Q: What does r2SCAN give for BiBaN₃ (space group Pm3̄m) (cell parameters taken from BaBiO₃)?
A: The Poisson's ratio (Voigt–Reuss–Hill average) is 0.338, the aggregate compressional wave velocity VP is 4.386 km/s, the shear sound speed (polycrystalline) is 2.171 km/s and the Debye temperature from elastic wave velocities is 283.9 K.

Task: estimate the PBEsol result for Mo₂WTaS₈ (space group P3m1) (remark: doubtful: it includes the strain energy of another functional's geometry).
Answer: heat of formation -1.0 eV/atom

Q: What does r²SCAN-L give for Ba2PtNiO6 (space group Fm-3m)?
A: The DOS within ~0.2 eV of EF is 0.503 states/eV per atom, the spin polarization near EF is -88.01 % and the maximum site-projected spin moment is 1.671 Bohr magnetons.

Q: What does r²SCAN+rVV10 give for ordered WSe₁.₅Te₀.₅ (space group P3m1)?
A: The volumetric mass density is 9.245 g/cm^3, the ⟨dNN⟩ is 2.570 Å, the lattice parameter a is 3.362 Å, the length of lattice vector c is 13.44 Å and the average nearest-neighbor distance at the 6-coordinate W site is 2.584 Å.

Q: What does MACE-MPA-0 (machine-learned potential) give for Al₃Cr₄ (space group I4/mmm) (biaxially strained by -0.8% in the (001) plane)?
A: The atomic volume is 13 Å³ per atom.

Task: estimate the PBEsol result for In₃AgAu₃Sb₂ (space group I4̄m2) (biaxially strained by -1% in the (110) plane).
Answer: DOS within ~0.2 eV of EF 0.278 states/eV per atom, elastic strain energy 0.852 meV/atom and mean in-plane stress σ∥ (positive = tensile) -0.646 GPa

Task: estimate the rev-vdW-DF2 result for CO (space group Pnma).
Answer: atomic volume 21 Å³ per atom

Q: What does r2SCAN give for Ag₂V₃TiSc₆ (space group I4mm) (remark: not the ground state; doubtful)?
A: The volumetric mass density is 4.767 g/cm^3, the ⟨dNN⟩ is 2.919 Å, the lattice parameter a is 4.871 Å, the length of lattice vector c is 20.15 Å and the mean radius of the first coordination shell around the scandium site is 3.138 Å.

Task: estimate the PBEsol+D3 result for Ag₄Mg₂Ba (space group I4/mmm).
Answer: atomic volume 21 Å³ per atom

Task: estimate the BEEF-vdW result for FeOCl (space group P2/c) (cell parameters taken from FeOBr).
Answer: magnetic moment 0.0 μB/atom

Task: estimate the BEEF-vdW result for PdCo₂La₆ (space group P3̄1m) (ordered, space group P3̄1m, 67% unlike pairs).
Answer: DOS within ~0.4 eV of EF 1.214 states/eV per atom

Q: What does LDA give for PbBaAsCl (space group Pmm2) (remark: doubtful)?
A: The average electron speed at the Fermi level is 3.928 10⁵ m/s.

Q: What does PBEsol give for SrKSb (space group P6₃/mmc)?
A: The atomic volume is 34 Å³ per atom.

Task: estimate the rev-vdW-DF2 result for HgTcF6 (space group C2/m) (+3.38% shear strain between [001] and [010]) (remark: doubtful: the average over energy may be far from the value at the Fermi level itself, and can even change the other way).
Answer: DOS within ~0.2 eV of EF 1.433 states/eV per atom

Task: estimate the SevenNet-l3i5 (machine-learned potential) result for RuLaBa₂O₆ (space group R3̄) (+0.8% uniaxial strain parallel to [11̄00]).
Answer: elastic strain energy -0.063 meV/atom and σ_uniaxial (tensile > 0) 0.586 GPa

Q: What does PBEsol give for Ca2RhO4 (space group I4/mmm)?
A: The R(589 nm) is 17.43 %, the n(589 nm) is 2.278, the imaginary refractive index (589 nm) is 0.539, the n(193 nm) is 1.778 and the imaginary refractive index (193 nm) is 1.340.

Q: What does PBEsol give for CoTlAgCl₄ (space group I4̄) (up-up-down spin configuration)?
A: The ⟨dNN⟩ is 2.395 Å.

Task: estimate the sX-LDA result for PbRaLi₂Se₄ (space group I4̄2m).
Answer: atomic volume 27 Å³ per atom

Q: What does LDA give for GaPtMg (space group P6̄m2)?
A: The DOS within ~0.2 eV of EF is 0.316 states/eV per atom, the average electron speed at the Fermi level is 7.658 10⁵ m/s and the ΔE (vs. I4mm phase) is -27.35 meV/atom.

Q: What does SG4 give for Ga₃In₂Mg₃ (space group Immm)?
A: The calculated energy band gap is 0.0 eV.

Q: What does LDA give for Pd₄TiMg (space group Cmmm)?
A: The atomic volume is 15 Å³ per atom.

Q: What does AM05 give for MnHf₄ (space group Ibam) (biaxially strained by +1% in the (001) plane) (remark: doubtful: the smearing may have much effect on the result)?
A: The DOS within ~0.2 eV of EF is 1.281 states/eV per atom, the spin polarization near EF is -1.75 % and the maximum site-projected spin moment is 0.454 Bohr magnetons.

Q: What does PBEsol give for Ti₂TaHfO₈ (space group C2/m) (biaxially strained by +1.5% in the (001) plane)?
A: The atomic volume is 11 Å³ per atom.

Task: estimate the r2SCAN result for Hg₂Cd₅Se₂Te₅ (space group R3m).
Answer: atomic volume 34 Å³ per atom

Q: What does mBEEF give for ScNiNS (space group P4/mmm)?
A: The heat of formation is -0.9 eV/atom.

Task: estimate the PBEsol result for WVZr (space group Imma) (-1.2% uniaxial strain parallel to [001]).
Answer: DOS within ~0.2 eV of EF 1.155 states/eV per atom, elastic strain energy 0.959 meV/atom and σ_uniaxial (tensile > 0) -1.556 GPa

Q: What does HSE06 give for Al₂Cu₂PtIrNi₂ (space group P4̄m2)?
A: The DOS within ~0.2 eV of EF is 0.290 states/eV per atom.

Q: What does LDA give for TiCaN₂ (space group Pmmn) (remark: doubtful: it includes the strain energy of another functional's geometry)?
A: The heat of formation is -1.8 eV/atom.

Q: What does AM05 give for InLi₈ (space group I4/mmm)?
A: The heat of formation is -0.1 eV/atom.

Task: estimate the PBEsol result for AuAgLa₆O₁₂ (space group C2/m) (-4.5% biaxial strain parallel to (001), zero out-of-plane strain).
Answer: elastic strain energy 75.81 meV/atom and mean in-plane stress σ∥ (positive = tensile) -19.49 GPa

Q: What does PBEsol give for K₂S₅ (space group C2/m)?
A: The heat of formation is -0.6 eV/atom.
Experiment gives K2S5 (P212121) a formation enthalpy of -469 kJ/mol, or -0.6944 eV/atom (powder, 298.15 K, National Bureau of Standards selected value from evaluated thermochemical measurements).

Task: estimate the SevenNet-l3i5 (machine-learned potential) result for NbAlSr₂O₆ (space group Fm3̄m).
Answer: shear modulus (VRH average) 92.33 GPa, Young's modulus (Voigt–Reuss–Hill average) 233.9 GPa, C11 267.9 GPa, C12 116.9 GPa, C44 105.6 GPa and Poisson's ratio (Voigt–Reuss–Hill average) 0.267